Calculated properties

orthorhombic Ni3Ta2S8 (Pbam)
functional: r²SCAN
volume: 18.9 Å³ per atom
experiment: volume = 18.10 Å³/atom (diffraction)

orthorhombic MoMgRb4N4 (I222)
functional: HSE
computed band gap: 2.84 eV